Simulation summary

DD-r²SCANH predicts that Cs₂LiSbCl₆ (Fm3̄m, cubic) (lattice fixed to that of Cs₂LiYCl₆) has a theoretical smallest direct gap of 5.316 eV.

PBEsol gives CsAgMgTe₂ (I4̄m2, tetragonal) (+3% strain along [100], no Poisson relaxation) a theoretical smallest direct gap of 1.512 eV.

r2SCAN gives MgHg₂STe₂ (P3m1, trigonal) a theoretical smallest direct gap of 0.245 eV.

HSE06 gives chalcopyrite AgInSe₂ (I4̄2d, tetragonal) (-1.5% strain applied along the [110] axis) a theoretical smallest direct gap of 0.968 eV, an energy relative to the unstrained cell of 0.869 meV/atom and a uniaxial stress, positive in tension of -0.651 GPa. Measurements on unstrained AgInSe2 (chalcopyrite, I-42d) find a band gap of 1.23 eV (200 K, optical absorption).